1. Cu2InGaTe4 (I-42m), +1.5% biaxial strain in the (001) plane: WC strain energy per atom 2.261 meV per atom, mean in-plane stress (negative in compression) 0.904 GPa
2. InSn2 (#139): optB86b-vdW density of states N(E) averaged over approximately EF ± 0.2 eV 0.496 states/eV per atom, Fermi velocity averaged over the Fermi surface 10.76 10⁵ m/s
3. La6AsP2Sb3 (C2/m): PET-MAD-S 1.6 (machine-learned potential) E_form -1.6 eV per atom
4. ZrMo2O8 (zirconium(IV) molybdate) (#164): optB88-vdW (remark: doubtful: it relaxed to a cell whose proportions differ from the given one's by over 8%; without LO-TO splitting) top zone-centre optical mode 975 cm-1
5. FePb (#191): MACE-MPA-0 (machine-learned potential) lowest optical-branch frequency at the BZ center (negative for an imaginary mode) 54.47 cm-1
6. Sc3Pt2Mg (#123): PBEsol (remark: without LO-TO splitting) top zone-centre optical mode 295 cm-1
7. In4GaPAs4 (#160): PET-OMat-S (machine-learned potential) bulk modulus 52 GPa
8. L12 Pd3Sn (Pm-3m): PBEsol volume per atom 16 Å^3/atom [expt.: volume = 15.71 Å³/atom (diffraction)]
9. Cs2NaInH6 (Fm-3m), at 3 GPa: evGW@r2SCAN calculated band gap 3.9 eV
10. Ca3NBi (#194): r2SCAN50 calculated minimum vertical band gap 2.921 eV
11. RaMgPH (#156): HSE06 calculated band gap 2.7 eV
12. In2Ga2As3Sb (P3m1), +1.6% uniaxial strain along [1-100]: LDA lowest optical-branch frequency at the BZ center (negative for an imaginary mode) 29.44 cm-1
13. W3Mo (#225): LDA Fermi velocity averaged over the Fermi surface 5.371 10⁵ m/s, polarization-averaged intraband plasma energy 7.781 eV, (ρλ)_avg over directions 7.680 10⁻¹⁶ Ω m²
14. Cd2Mg3ZnO6 (#1): PBEsol E_form -1.9 eV per atom
15. BaMoN2 (#129): SCAN density of states N(E) averaged over approximately EF ± 0.2 eV 0.936 states/eV per atom
16. Hf2TaW2N5 (#156), on the lattice of Ti2TaW2N5: HSE06 density of states N(E) averaged over approximately EF ± 0.2 eV 0.194 states/eV per atom
17. MoRh2Zn (Pmmm): r2SCAN E_form -0.3 eV per atom
18. Cs2AgAuTe2 (#187): PBEsol bulk modulus 29 GPa
19. Hg2Mg2Se3Te (P-4m2), +1.6% biaxial strain in the (100) plane: LDA strain energy per atom 3.233 meV per atom, mean in-plane stress (negative in compression) 1.155 GPa
20. Pb2TiF8 (C2/m): vdW-DF-cx (remark: doubtful) hole effective mass (harmonic mean over directions) 1.267 mₑ
21. Fe2Ni2In (#166): LDA total magnetic moment per atom 1.3 μB per atom
22. Ra3Sr3S2O4 (P-1): r2SCAN mean interatomic distance between oxygen and its 6 nearest neighbouring atoms 2.848 Å
23. FeB-type hafnium monosilicide (#62), at 2.5 GPa: r2SCAN (remark: without LO-TO splitting) top zone-centre optical mode 421 cm-1
24. TiZrMo2Si2 (#107): r2SCAN+SOC volume per atom 16 Å^3/atom
25. GaAlN2 (#166), +1.5% uniaxial strain along [0001]: SCAN+rVV10 calculated band gap 2.4 eV
26. Ni2B (dinickel boride) (#12): PET-OMat-S (machine-learned potential) volume per atom 9 Å^3/atom [expt.: Ni2B (I4/mcm): volume = 8.82 Å³/atom (diffraction)]
27. CrCo3 (Pm-3m), on the lattice of CrPd3: optB86b-vdW density of states N(E) averaged over approximately EF ± 0.4 eV 1.944 states/eV per atom, electron spin polarization in an energy window around EF -41.41 %, largest atomic spin magnetic moment 3.318 μB
28. ZrSn2Se4Te2 (P3m1), +1.5% biaxial strain in the (0001) plane: rVV10 density of states N(E) averaged over approximately EF ± 0.2 eV 0.232 states/eV per atom, strain energy per atom 3.245 meV per atom, mean in-plane stress (negative in compression) 1.195 GPa
29. CaMg2Al2Se6 (#1): DD-r2SCANH calculated band gap 3.7 eV
30. SrCaLa2Pt8 (#12): HSE06 volume per atom 23 Å^3/atom
31. Rb3P (trirubidium phosphide) (#194): PBEsol bulk modulus 13 GPa
32. Ca2PtGaO6 (R-3), at 12 GPa: PBEsol density of states N(E) averaged over approximately EF ± 0.2 eV 0.478 states/eV per atom